Simulation summary

zinc-blende indium antimonide
functional: DFT (PBE)
volume: 36.5 Å³/atom
expt.: volume 34.12 Å³/atom (diffraction)

germanium-I
functional: DFT (PBE)
volume: 23.9 Å³/atom
expt.: volume 22.63 Å³/atom (298 K, diffraction)

CaFeSi2O6 (C2/c)
functional: BLYP
volume: 11.8 Å³/atom
expt.: volume 11.27 Å³/atom (298 K, diffraction)

AgRb2S4V (Fddd, orthorhombic)
functional: MS2
volume: 28.4 Å³/atom
expt.: volume 28.16 Å³/atom (diffraction)

half-Heusler CdLiP (F-43m, cubic)
functional: AM05
volume: 18.4 Å³/atom

GdPt2 (Fd-3m)
functional: PET-OMat (a learned potential that was trained on PBE), at its own relaxed structure and not DFT's
volume: 19.2 Å³/atom
expt.: volume 18.54 Å³/atom (diffraction)

GdC2 (I4/mmm)
functional: LAK
volume: 14.9 Å³/atom

BaSn5 (P6/mmm, hexagonal)
functional: B3LYP
volume: 32.2 Å³/atom

rhombohedral silver tantalate (R3c, rhombohedral)
functional: MS2
volume: 12.0 Å³/atom
expt.: volume 12.10 Å³/atom (diffraction)

niobium pentabromide (P-1, triclinic)
functional: r2SCAN-L
volume: 33.0 Å³/atom
expt.: volume 30.28 Å³/atom (215 K, diffraction)

rutile ZnF2 (P42/mnm)
functional: PET-MAD (a learned potential that was trained on r2SCAN), at its own relaxed structure and not DFT's
volume: 11.5 Å³/atom
expt.: volume 11.55 Å³/atom (diffraction)

violet tungsten oxide (P2/m, monoclinic)
functional: PBE0
volume: 13.1 Å³/atom
expt.: volume 13.13 Å³/atom (diffraction)

C15 HfZn2 (Fd-3m, cubic)
functional: B3LYP
volume: 17.1 Å³/atom
expt.: volume 16.34 Å³/atom (diffraction)

AlB2-type vanadium diboride
functional: BLYP
volume: 8.1 Å³/atom
expt.: volume 7.93 Å³/atom (295 K, diffraction)

LiSrAlF6 (P-31c)
functional: rVV10
volume: 12.9 Å³/atom

EuBiW2O9 (Pnma)
functional: BLYP
volume: 15.2 Å³/atom
expt.: volume 13.99 Å³/atom (293 K, diffraction)